Computed values

Compound & Space group & System & Theory & Remark & Result & experiment \\
\hline
ordered CuCl0.25I0.75 & No. 8 & external pressure of 1 GPa & PBEsol & - & hole effective mass mh* harmonically averaged over directions 0.468 m_0 & - \\
ordered Ba0.5Sr0.5Hf0.5Ti0.5O3 & No. 25 & - & GW (G0W0 from PBE) & - & calculated smallest direct gap 4.354 eV & - \\
chalcopyrite AgGaSe2 & - & - & PBE0@PBE & - & calculated smallest direct gap 1.965 eV & band gap = 1.83 eV (polycrystal, 10 K, photoluminescence) \\
ZnSe & No. 194 & - & WC & - & atomic volume 19 A^3/atom & ZnSe (F-43m): volume = 22.55 Å³/atom (diffraction) \\
In5Sc3N8 & Cmm2 & - & PET-MAD-S 1.6 (machine-learned potential) & - & ΔEf -0.8 eV per atom & - \\
AlCl3 & - & two-dimensional structure, +1% in-plane biaxial strain & PBE & - & ionisation energy 8.0 eV & - \\
YAlN2 & No. 156 & - & PBE & - & shear modulus (VRH average) 42.65 GPa; E_VRH 115.4 GPa; C11 190.7 GPa; C12 85.84 GPa; C13 104.1 GPa & - \\
SrAgSCl & P4/nmm & - & SevenNet-0 (machine-learned potential) & without LO-TO splitting & highest-frequency Γ mode without LO–TO splitting 243 1/cm & - \\
SrLaNiO4 & No. 63 & - & PBE+U & - & net magnetic moment μ 0.1 μB/atom & - \\
SiO2 & No. 180 & - & PBE & doubtful: it includes the strain energy of another functional's geometry & ΔE (vs. C2221 phase) 8.98 meV/atom & - \\
C15 YAl2 & - & - & r2SCAN & - & Poisson's ratio (Voigt–Reuss–Hill average) 0.191; longitudinal wave speed cL in a polycrystal 6.661 km/s; shear sound speed (polycrystalline) 4.115 km/s; Debye temperature (elastic) 496.3 K & Debye temperature = 289 K (MgCu2 type, from Bloch-Grüneisen fit to resistivity, Bloch-Grüneisen resistivity fit) \\
2H-WSe2 & - & -1.2% (0001) biaxial strain & PET-OMat-S+D3(BJ) (machine-learned potential) & - & atomic volume 20 A^3/atom & unstrained WSe2 (P63/mmc): volume = 20.26 Å³/atom (diffraction) \\
ordered HgS0.25Se0.25Te0.5 & No. 156 & - & r2SCAN & - & atomic volume 32 A^3/atom & - \\
Sr2RuNbO6 & No. 87 & +2.25% (001) biaxial strain & PBE & - & lattice strain Δd/d0 of the (001) planes -1.376 % & - \\
Fe3PtPdNi & No. 38 & -1.6% [100] uniaxial strain & SevenNet-0 (machine-learned potential) & - & atomic volume 13 A^3/atom & - \\
BaPbHf2O6 & No. 123 & sheared by +4.5% between the [110] and [001] axes & PET-OMat-S+D3(BJ) (machine-learned potential) & - & strain energy 7.275 meV/atom; σ_shear 3.596 GPa & - \\